DFT results

Compound & Symmetry & Case & observed & Method & Remark & Result \\
\hline
Cs2SnCl5Br & I4mm & - & - & r²SCAN & doubtful & hole effective mass (harmonic mean over directions) 1.486 m_e \\
VWMo2Se8 & Imm2 & - & - & rev-vdW-DF2 & - & E_form -0.65 eV/atom \\
Ca7In3O2 & Cmmm & at 1.5 GPa & - & GGA-PBEsol & - & near-Fermi-level density of states (DOS, window half-width ≈ 0.4 eV) 0.349 states/eV per atom \\
V10Ru & C2/m & +2% biaxial strain in the (001) plane & - & GGA-PBEsol & - & mean atomic volume 13.1 Å³ per atom \\
Y3PdZn2 & P4/mmm & - & - & r²SCAN & - & reflectance (589 nm) 49.88 %; real part of the complex refractive index at 589 nm 2.381; absorption index k at 589 nm 2.751; real part of the complex refractive index at 193 nm 1.270; absorption index k at 193 nm 2.062 \\
CoCuAl & I4mm & -0.75% uniaxial strain along [100] & - & PBEsol+DMFT & - & largest lasting magnetic moment of any d shell in the paramagnetic regime 0.180 μB; largest instantaneous d-shell magnetic moment 1.369 μB; quasiparticle mass renormalization 1.372 \\
RuGa2 & Fddd & +1% biaxial strain in the (001) plane & unstrained RuGa2 (Fddd): band gap 0.42 eV (thermal gap) & HSE & - & calculated energy band gap 0.67 eV \\
AgSnGe2Te4 & P2/m & +1.5% uniaxial strain along [010] & - & r²SCAN & - & near-Fermi-level density of states (DOS, window half-width ≈ 0.2 eV) 0.437 states/eV per atom \\
Zr6TiV3Ag2 & I4mm & - & - & GGA-PBEsol & doubtful & net spin moment 0.04 μB per atom \\
MgHg2SSe2 & P3m1 & - & - & r²SCAN & doubtful & E_form -0.52 eV/atom \\
KScSSe & R3m & - & - & DFT-LDA & - & mean atomic volume 22.9 Å³ per atom \\
HfTa4C3N & Cm & +0.5% uniaxial strain along [100] & - & LDA (VWN) & - & near-Fermi-level density of states (DOS, window half-width ≈ 0.2 eV) 0.437 states/eV per atom \\
Cs2ThBr6 & Fm-3m & - & - & GGA-PBEsol & - & ε∞ (isotropic average) 3.275; n∞ (orientational average) 1.810; birefringence n∥ − n⊥ relative to the optic axis 0.000 \\
SrGe2I6 & C2/m & +2% biaxial strain in the (001) plane, other dimensions held & - & r²SCAN & doubtful & hole effective mass (harmonic mean over directions) 0.937 m_e \\
YBiCu2Te4 & P2/m & - & - & evGW@r2SCAN & - & calculated direct band gap 1.741 eV; median photon energy of the optical transitions 3.544 eV \\
C3Te2 & Cmce & at 8 GPa & - & rev-vdW-DF2 & - & near-Fermi-level density of states (DOS, window half-width ≈ 0.4 eV) 0.366 states/eV per atom \\
TiFe4Ir & F-43m & -2.4% uniaxial strain along [001] & - & GGA-PBEsol & doubtful & MAE per atom (> 0 for easy axis) 0.024 meV atom⁻¹; magnetocrystalline anisotropy energy density (positive for an easy axis) 0.332 MJ/m³ \\
MgO (magnesia) & R3m & on the lattice of ZnO & unstrained MgO (rock salt, Fm-3m): band gap 7.83 eV & HSE & - & calculated direct band gap 5.281 eV \\
ordered Sn0.25Si0.75O2 & C2 & +1.5% biaxial strain in the (001) plane & - & HSE06@PBE & - & calculated direct band gap 5.447 eV \\
MgNi2Ga & Pm-3m & - & - & HSE & doubtful: it includes the strain energy of another functional's geometry & E_form -0.35 eV/atom \\
La4HF3Cl8 & Imm2 & at 1.5 GPa & - & rVV10 & - & mean atomic volume 22.6 Å³ per atom \\
Pd6Se & R-3m & - & - & GGA-PBEsol & - & near-Fermi-level density of states (DOS, window half-width ≈ 0.2 eV) 0.776 states/eV per atom \\
Mo2FeB2 & P4/mbm & - & - & r²SCAN & - & net spin moment 0.47 μB per atom \\
Hf3AuN & Pm-3m & - & - & r²SCAN & - & mean atomic volume 16.9 Å³ per atom \\
MgCo2BiO6 & R3 & at 8 GPa & - & PBEsol+DMFT & - & largest lasting magnetic moment of any d shell in the paramagnetic regime 0.208 μB; largest instantaneous d-shell magnetic moment 1.262 μB; quasiparticle mass renormalization 1.270 \\
ordered GaTe0.25Se0.75 & Pm & - & - & r2SCAN+D3(BJ) & - & mean atomic volume 26.0 Å³ per atom \\
V2CrMn & P4/mmm & - & - & GGA-PBEsol & - & compression modulus 253 GPa \\
C4H9NO4Se & Pc & at 4 GPa & - & HISS & - & calculated direct band gap 5.586 eV; hole effective mass (harmonic mean over directions) 1.430 m_e \\
LaRuFeSi2 & I-4m2 & - & - & GGA-PBEsol & - & mean atomic volume 16.6 Å³ per atom \\
MgHgSn2P4 & I-4 & - & - & PET-OMAD-S (machine-learned potential) & - & compression modulus 61 GPa \\
Zr3Pd4In2 & P-3m1 & - & - & HISS & - & near-Fermi-level density of states (DOS, window half-width ≈ 0.2 eV) 0.346 states/eV per atom \\
TmMn2Ge2 & I4/mmm & +1.5% biaxial strain in the (110) plane & - & HSE & - & calculated energy band gap 0.00 eV \\